First-principles data

We ran PBEsol on Pb2MgSnSe4 [P2/m] (remark: without LO-TO splitting) and found that its highest zone-center phonon is 184 cm⁻¹. When CaMg2NBi [P4/mmm] is calculated with PBEsol (remark: without LO-TO splitting), the highest zone-center phonon is 373 cm⁻¹. When Li2GaBS4 [I-4] is calculated with PBEsol (remark: without LO-TO splitting), the highest zone-center phonon is 642 cm⁻¹. We ran r2SCAN on BaBiO2Br [I4mm] (remark: without LO-TO splitting) and found that its highest zone-center phonon is 418 cm⁻¹. We ran r2SCAN on Hf2Ti2O [P4/mmm] (ε = +2% along [110], all other strain components zero) (remark: doubtful; without LO-TO splitting) and found that its highest zone-center phonon is 466 cm⁻¹. We ran r2SCAN on ordered Hf0.5Zr0.5O2 [Pmmn] (applied [010]–[100] shear of +0.75%) (remark: without LO-TO splitting) and found that its highest zone-center phonon is 668 cm⁻¹. When WMoCuAl9 [P312] is calculated with MACE-MPA-0 (machine-learned potential) (remark: without LO-TO splitting), the highest zone-center phonon is 331 cm⁻¹. We ran r2SCAN+D3(BJ) on ordered Sn0.8Si0.2S0.8Se1.2 [P3m1] (remark: without LO-TO splitting) and found that its highest zone-center phonon is 445 cm⁻¹. When CaCu2SiS4 [I-42m] ([100] axis strained uniaxially by -0.8%) is calculated with LDA (remark: without LO-TO splitting), the highest zone-center phonon is 526 cm⁻¹. We ran PET-OMat-S (machine-learned potential) on Ti3Cu4 [I4/mmm] (+2% biaxial strain in the (001) plane) (remark: without LO-TO splitting) and found that its highest zone-center phonon is 306 cm⁻¹. We ran PBEsol on ScHfCo4 [F-43m] (remark: without LO-TO splitting) and found that its highest zone-center phonon is 332 cm⁻¹. When SrCa2Ga2As4 [C2/m] is calculated with PET-OMat-S (machine-learned potential) (remark: without LO-TO splitting), the highest zone-center phonon is 241 cm⁻¹. We ran r2SCAN on ordered Ni2Sn0.5Si0.5O4 [F-43m] (remark: without LO-TO splitting) and found that its highest zone-center phonon is 769 cm⁻¹. When BeCu2BrCl3 [Cm] is calculated with r2SCAN (remark: without LO-TO splitting), the highest zone-center phonon is 531 cm⁻¹. We ran PBEsol on ordered Cd0.6Hg0.4S0.6Se0.4 [R3m] (remark: without LO-TO splitting) and found that its highest zone-center phonon is 280 cm⁻¹. When CuCd2InSe4 [Cm] ((010)-plane biaxial strain: -1%) is calculated with r2SCAN (remark: without LO-TO splitting), the highest zone-center phonon is 208 cm⁻¹. We ran PBEsol on CuSi [Immm] (remark: without LO-TO splitting) and found that its highest zone-center phonon is 417 cm⁻¹. When NaGeP [R3m] is calculated with LDA (remark: without LO-TO splitting), the highest zone-center phonon is 370 cm⁻¹. We ran r2SCAN+D3(BJ) on ordered Sn0.75Ge0.25S0.5Se1.5 [P3m1] ([1-100] axis strained uniaxially by +2.4%) (remark: without LO-TO splitting) and found that its highest zone-center phonon is 326 cm⁻¹. We ran r2SCAN on GaP [P42/mnm] (remark: without LO-TO splitting) and found that its highest zone-center phonon is 400 cm⁻¹. Experimentally, GaP (zinc blende, F-43m) has a highest zone-centre phonon of 367 cm⁻¹ (Raman spectroscopy). When YGa3Al2 [P-3m1] is calculated with MACE-MPA-0 (machine-learned potential) (remark: without LO-TO splitting), the highest zone-center phonon is 242 cm⁻¹. We ran PBEsol on Hg2CdSeTe2 [Cm] (remark: without LO-TO splitting) and found that its highest zone-center phonon is 176 cm⁻¹. When Ca2BiBr [R-3m] (ε = +2% along [0001], all other strain components zero) is calculated with HSE06 (remark: without LO-TO splitting), the highest zone-center phonon is 198 cm⁻¹. When barium tritelluride [Cmcm] is calculated with LDA (remark: without LO-TO splitting), the highest zone-center phonon is 171 cm⁻¹. We ran PBEsol on CaZn2GeSi [I-4m2] (remark: without LO-TO splitting) and found that its highest zone-center phonon is 247 cm⁻¹. When CaMg2CdO4 [Cmmm] ((001)-plane biaxial strain: +3%) is calculated with PBEsol (remark: without LO-TO splitting), the highest zone-center phonon is 538 cm⁻¹. We ran HSE06 on ordered Sn0.25Si0.75 [Pmmn] (-2.25% equibiaxial strain in (010), other strain components zero) (remark: without LO-TO splitting) and found that its highest zone-center phonon is 528 cm⁻¹. When NbTiMoS6 [P3m1] is calculated with GFN1-xTB (tight binding) (remark: doubtful: it relaxed to a cell whose proportions differ from the given one's by over 8%; without LO-TO splitting), the highest zone-center phonon is 395 cm⁻¹. We ran PET-MAD-S 1.6 (machine-learned potential) on GaB4N3P2 [Imm2] (remark: without LO-TO splitting) and found that its highest zone-center phonon is 1017 cm⁻¹. When CsRbPb2STe2 [Cm] (+5.4% shear strain between [001] and [010]) is calculated with PBEsol (remark: without LO-TO splitting), the highest zone-center phonon is 234 cm⁻¹. When Ba2ScAuO6 [Fm-3m] is calculated with PBEsol (remark: without LO-TO splitting), the highest zone-center phonon is 718 cm⁻¹. We ran PBEsol on PdGeF6 [R-3m] (remark: without LO-TO splitting) and found that its highest zone-center phonon is 581 cm⁻¹.